ZrTe2Se (P21/m) was studied in r2SCAN+rVV10, where its cell volume per atom equals 28 Å^3/atom.

Experiment gives CaP2O6 (Cc) a volume of 13.07 Å³/atom (296 K, diffraction). Within r²SCAN, CaP2O6 (C2/m) is found to have a cell volume per atom of 15 Å^3/atom.

Within r²SCAN, LiZr2N3 (Immm) is found to have a cell volume per atom of 12 Å^3/atom.

Mo2Al3B10 (P6/mmm) was studied in PBEsol, where its cell volume per atom equals 9 Å^3/atom.

Experiment gives KSi (P-43n) a volume of 31.40 Å³/atom (293 K, diffraction). Within r²SCAN, KSi (P-43n) is found to have a cell volume per atom of 31 Å^3/atom.

Within r²SCAN, SrMgSb2 (P4/nmm) is found to have a cell volume per atom of 30 Å^3/atom.

AgAu2 (I4/mmm) was studied in r²SCAN, where its cell volume per atom equals 17 Å^3/atom.

NaSbIF3 (P-1) was studied in r²SCAN, where its cell volume per atom equals 21 Å^3/atom.

Within HSE06, Zn3Be2Te5 (C2) is found to have a cell volume per atom of 26 Å^3/atom.

Within HSE06+D3, Bi(NH3)2I3 (C2/m) is found to have a cell volume per atom of 20 Å^3/atom.

Within r²SCAN, Li2Mg2In (R3m) (no spin) is found to have a cell volume per atom of 20 Å^3/atom.

Experimentally, Bi2CdO4 (I41/amd) has a volume of 17.49 Å³/atom (293 K, diffraction). Within r2SCAN+D4, Bi2CdO4 (C2/m) is found to have a cell volume per atom of 16 Å^3/atom.

Ba2NiTiO6 (P-3m1) was studied in r2SCAN+rVV10, where its cell volume per atom equals 14 Å^3/atom.

Hg2Mo2O7 (P-1) was studied in r²SCAN, where its cell volume per atom equals 18 Å^3/atom.

CaSnGe4Te6 (Cm) was studied in rev-vdW-DF2, where its cell volume per atom equals 30 Å^3/atom.

Within r2SCAN+rVV10, PtBrF (P3m1) is found to have a cell volume per atom of 20 Å^3/atom.

KZnScTe3 (Cmcm) was studied in r²SCAN, where its cell volume per atom equals 31 Å^3/atom.

Within HSE06+D3, Ba4SbTe2F7 (P3m1) is found to have a cell volume per atom of 23 Å^3/atom.

Within HSE06, Cs2Ta3ReO12 (R3m) is found to have a cell volume per atom of 16 Å^3/atom.

Within r2SCAN+rVV10, Zn(OH)I (Cc) is found to have a cell volume per atom of 21 Å^3/atom.

Ti2Nb3Tc (P4/mmm) was studied in r²SCAN, where its cell volume per atom equals 17 Å^3/atom.

In the lab, CuAlO2 (P63/mmc) shows a volume of 9.99 Å³/atom (diffraction). Within r2SCAN+rVV10, 2H-CuAlO2 (P63/mmc) is found to have a cell volume per atom of 10 Å^3/atom.

Lu7Y2Pd6Cu (P4/mmm) was studied in r²SCAN, where its cell volume per atom equals 22 Å^3/atom.

Within r²SCAN, AcZnAsO (P4/nmm) is found to have a cell volume per atom of 20 Å^3/atom.